Computed values

1. B3 BeSe: HSE06+D3 calculated band gap 3.38 eV; vs experiment: band gap = 4.2 eV
2. inyoite (CaB₃O₃(OH)₅·4H₂O): HSE06+D3 calculated band gap 6.97 eV
3. Na₂Be₄(B₂O₅)(BO₃)₂ (space group P1, no. 1), on the r2SCAN structure: HSE06 with spin-orbit coupling calculated band gap 6.86 eV
4. MgNb₂O₆ (space group Pbcn, no. 60): B3LYP calculated band gap 5.49 eV; vs experiment: optical gap = 4.2 eV (single crystal, 15 K, optical absorption edge)
5. Ba3V2O8 (space group R-3m): r2SCAN0 calculated band gap 6.64 eV; vs experiment: optical gap = 4.0 eV (rhombohedral, fundamental absorption boundary, optical absorption)
6. ZnAs (space group Pbca): HSE06+D3 calculated band gap 0.94 eV; vs experiment: band gap = 0.9 eV (diffuse reflectance)
7. BaSnS₂ (space group P2₁/c, no. 14): r2SCANh calculated band gap 2.45 eV; vs experiment: band gap = 2.4 eV (monoclinic)
8. KB6 (space group Pm-3m): RPBE calculated band gap 0.00 eV
9. InF3 (space group R-3c), on the r2SCAN structure: QSGW calculated band gap 10.69 eV; vs experiment: band gap = 8.2 eV
10. rock-salt BaO (space group Fm3̄m, no. 225): HSE06 calculated band gap 3.30 eV; vs experiment: band gap = 4.0 eV (rocksalt)
11. Pb₂NbO₂(SeO₃)₂Cl (space group P2₁, no. 4): HSE06 calculated band gap 3.63 eV; vs experiment: Pb2NbO2(SeO3)2Cl (monoclinic): band gap = 3.67 eV
12. AgNbO₃ (space group Pbcm, no. 57), on the r2SCAN structure: HISS calculated band gap 3.84 eV; vs experiment: optical gap = 2.8 eV (roughly, at an unstated temperature, by optical absorption, on a polycrystal)
13. cubic Tl₂Cd₂(SO₄)₃: HSE06+D3 (remark: D3 may have made this false) calculated band gap 5.99 eV
14. cubic double perovskite Ba₂ZnWO₆, on the r2SCAN structure: CAM-B3LYP calculated band gap 7.60 eV
15. KSbSe2 (space group P-1), on the r2SCAN+rVV10 structure: DD-r2SCANH with spin-orbit coupling calculated band gap 2.38 eV
16. double perovskite Ca₂InNbO₆: PBEsol calculated band gap 3.51 eV